First-principles data

TPSS predicts that orthorhombic ytterbium silver ruthenium silicide (Yb2Ag3RuSi4) (space group C222) (remark: doubtful: it includes the strain energy of another functional's geometry) has an energy of mixing from YbRu2Si2 and YbAg2Si2 in the I4/mmm structure of 44.51 meV/atom.
SevenNet-0 (machine-learned potential) gives trigonal Sr3OTe2 (space group P-3m1) a volume of 30.1 Å³/atom.
Stillinger-Weber (force field) predicts that wurtzite cadmium telluride (space group P63mc) has a volume of 34.0 Å³/atom. When CdTe (F-43m) is measured, the volume is 34.01 Å³/atom (diffraction).
r²SCAN+rVV10 gives D022 zirconium trialuminide (space group I4/mmm) a volume of 17.4 Å³/atom.
r²SCANh gives monoclinic Cd3Al2GaSb3Te3 (space group Cm) a calculated band gap of 1.50 eV.
BEEF-vdW predicts that monoclinic bismuth dioxide (BiO2) (space group C2/c) has a volume of 15.2 Å³/atom. Experimentally, it has a volume of 13.98 Å³/atom (diffraction).
DFT (PBEsol) predicts that rhombohedral Be6ZnS2Se5 (space group R3m) has a hole mass (harmonic mean over directions) of 0.458 m_e, a shear modulus (Hill average) of 50.21 GPa, a Young's modulus (Hill average) of 124.7 GPa, an elastic constant C11 of 152.9 GPa and an elastic constant C12 of 45.79 GPa.
WC predicts that cubic Ni-Al compound NiAl7 (space group Fm-3m) (at the lattice parameters of TiAl7) has a largest spin moment on one atom of 0.000 μB.
DFT (r2SCAN) predicts that tetragonal magnesium calcium telluride (MgCaTe2) (space group P4/mmm) has a calculated band gap of 0.69 eV.
MS0 predicts that rhombohedral cesium potassium indium chloride (CsKIn2Cl6) (space group R3) has a volume of 32.7 Å³/atom.
hybrid DFT (HSE06) predicts that Zr3Pt2RhZn3 (space group P-62m) (remark: doubtful: it includes the strain energy of another functional's geometry) has a formation energy of -0.87 eV/atom.
DFT (LDA) predicts that cubic nickel palladium zinc arsenide (NiPd3Zn4As4) (space group P-43m) has a density of states within about 0.4 eV of the Fermi level of 0.313 states/eV per atom.
DFT (PBEsol) predicts that orthorhombic beryllium zinc selenide (BeZnSe2) (space group Pna21) (under 6 GPa) has a lowest optical phonon at the zone centre (negative if imaginary) of 60.32 cm⁻¹, a mean electronic relative permittivity of 6.743 and a long-wavelength refractive index (mean over directions) of 2.597.
hybrid DFT (HSE06) gives chalcopyrite ZnSiSb2 a hole mass (harmonic mean over directions) of 0.147 m_e.
DFT (LDA) predicts that orthorhombic RhGeO4 (space group Cmmm) (-1% axial strain in the [010] direction) has a lowest optical phonon at the zone centre (negative if imaginary) of 85.01 cm⁻¹.
DFT (PBEsol) predicts that orthorhombic Ba-Pt-Al-Sn compound BaPtAlSn2 (space group Imm2) (at the lattice parameters of BaPtInSn2) (remark: without LO-TO splitting) has a highest zone-center phonon frequency of 205 cm-1.
DFT (r2SCAN) predicts that tetragonal sodium telluride (Na2Te) (space group P4/nmm) has a calculated band gap of 2.28 eV.
rSCAN gives cubic Li-Pt-Ga compound Li2PtGa (space group F-43m) a volume of 13.6 Å³/atom. Measurements on Li2PtGa (F-43m) find a volume of 13.97 Å³/atom (diffraction).
PET-OMat-S+D3(BJ) (machine-learned potential) predicts that monoclinic Cd3HgSe2STe (space group Cm) has a lowest optical phonon at the zone centre (negative if imaginary) of 14.60 cm⁻¹.
DFT (PBEsol) gives trigonal BaZnSbH (space group P3m1) a calculated band gap of 1.04 eV.
DFT (r2SCAN) predicts that tetragonal Li-In compound Li2In (space group I4/mmm) has a density of 3.884 g/cm³, a mean distance to the nearest neighbour of 2.856 Å, a lattice constant a of 3.359 Å, a lattice constant c of 9.754 Å and a mean distance from the Li site to its 12 nearest neighbours of 3.017 Å.
DFT (PBEsol) gives triclinic Rb2ScInIBr5 (space group P1) a mean electronic relative permittivity of 4.124 and a long-wavelength refractive index (mean over directions) of 2.031.
PBEsol+DMFT gives hexagonal Y-Ni-Ag compound YNi3Ag2 (space group P6/mmm) a largest lasting moment of a d shell in the paramagnet of 0.173 μB, a largest instantaneous moment of a d shell of 1.002 μB and a mass enhancement of the quasiparticles of 1.739.
r²SCAN+D3(BJ) gives orthorhombic scandium lutetium telluride (ScLuTe3) (space group Cmc21) a volume of 31.9 Å³/atom.
hybrid DFT (HSE06) predicts that tetragonal Cu2CaGeTe4 (space group I-42m) ((100) plane strained biaxially by -0.8%) has a lowest optical phonon at the zone centre (negative if imaginary) of 27.49 cm⁻¹.
optB88-vdW gives tetragonal cesium silver carbide (CsAgC2) (space group P4/mmm) a volume of 30.4 Å³/atom.
PBEsol on HSE06 bands + spin-orbit coupling gives rhombohedral ordered SrSe0.5Te0.5 (space group R-3m) an electron mobility at 300 K (mean over directions) of 57.25 cm²/(V s), an electron mobility at 300 K (in the basal plane) of 57.55 cm²/(V s), an electron mobility at 300 K (along c) of 56.64 cm²/(V s), a hole mobility at 300 K (mean over directions) of 39.25 cm²/(V s), a hole mobility at 300 K (in the basal plane) of 46.75 cm²/(V s) and a hole mobility at 300 K (along c) of 24.26 cm²/(V s).
PBEsol+SOC gives cubic manganese cobalt germanide (Mn2CoGe) (space group F-43m) (+0.75% axial strain in the [001] direction) (remark: doubtful) a density of states within about 0.2 eV of the Fermi level of 1.050 states/eV per atom, a largest spin moment on one atom of 3.131 μB and a largest orbital moment on one atom, in size of 0.054 μB.
rSCAN predicts that trigonal thallium(I) selenide (Tl2Se) (space group P-3m1) has a volume of 33.4 Å³/atom.
r²SCAN+SOC predicts that orthorhombic Pd-Au compound Pd2Au (space group Immm) has a density of states within about 0.2 eV of the Fermi level of 1.260 states/eV per atom, a mean Fermi velocity of 2.946 10⁵ m/s and an energy relative to the I4/mmm structure of -9.19 meV/atom.
DFT (PBEsol) gives hexagonal zirconium nitride (ZrN) (space group P-62m) ((0001) plane strained biaxially by +1.2%) a volume of 13.1 Å³/atom. In the lab, unstrained ZrN (Fm-3m) shows a volume of 11.99 Å³/atom (diffraction).
hybrid DFT (HSE06) gives MgZnSe2 (space group P-4m2) (+2.25% biaxial strain in the (001) plane, other dimensions held) a calculated smallest direct gap of 2.683 eV.